Calculated properties

Q: What does r2SCAN give for LaPtSbO6 (space group P312)?
A: The mean on site force constant (La) is 147 N/m, the mean on site force constant (Pt) is 712 N/m, the mean on site force constant (Sb) is 563 N/m and the mean on site force constant (O) is 225 N/m.

Task: estimate the HSE06 + spin-orbit coupling result for holes in Mg2CdZnS4 (space group I-42m).
Answer: Seebeck coefficient at 900 K (doping 1e+18 per cm³) 783 μV/K, Seebeck coefficient at 900 K (doping 1e+19 per cm³) 585 μV/K, Seebeck coefficient at 900 K (doping 1e+20 per cm³) 388 μV/K and Seebeck coefficient at 900 K (doping 1e+21 per cm³) 197 μV/K

Q: What does r²SCAN + spin-orbit coupling give for holes in CaRhIn4 (space group Pmma) (remark: The undoped crystal's own electrons and holes change the coefficient by 10 μV/K or more up to 10²¹ per cm³ at 300 K, up to 10²¹ at 600 K and up to 10²¹ at 900 K, and the second set's often at heavier doping and lower temperature too. Those values, of which some even have their sign reversed, hang on the overlap, and on giving electrons and holes the same relaxation time. HSE06 gives these bands no gap)?
A: The Seebeck coefficient at 300 K (doping 1e+18 per cm³) is 0 μV/K, the Seebeck coefficient at 300 K (doping 1e+19 per cm³) is 0 μV/K, the Seebeck coefficient at 300 K (doping 1e+20 per cm³) is 0 μV/K and the Seebeck coefficient at 300 K (doping 1e+21 per cm³) is -1 μV/K.

Task: estimate the r²SCAN+rVV10 result for kaolinite (Al2Si2O5(OH)4).
Answer: nearest neighbours (H–O) 0.96 Å, nearest neighbours (Si–O) 1.60 Å and nearest neighbours (Al–O) 1.85 Å

Task: estimate the r2SCAN result for Ba3Zn5In2O11 (space group F-43m).
Answer: volume 14 Å³/atom
Measurements on it find a volume of 14.19 Å³/atom (diffraction).

Q: What does r2SCAN give for β-Nb2C?
A: The resistivity at 300 K (a) is 42 μΩ cm and the resistivity at 300 K (c) is 30 μΩ cm.
In the lab, Nb2C (hcp, P63/mmc) shows a resistivity of 65 μΩ cm (298 K).

Task: estimate the r²SCAN+rVV10 result for Mo2Se3S (space group P3m1) (at a temperature of 300 K).
Answer: frequency below which heat is carried (50%) 75 cm-1 and frequency below which heat is carried (90%) 134 cm-1

Task: estimate the r2SCAN result for NaTl-type LiGa (remark: Its bands change steeply within kT of the Fermi level, as in a semimetal, so the values depend strongly on where the functional puts the bands' edges).
Answer: plasma energy 2.0 eV, root mean square Fermi speed 0.45 ×10⁶ m/s, states of both spins at Fermi level 0.11 per eV per atom, electron phonon coupling lambda 0.22, transport electron phonon coupling 0.26 and phonon energy below which half of the transport coupling lies 18 meV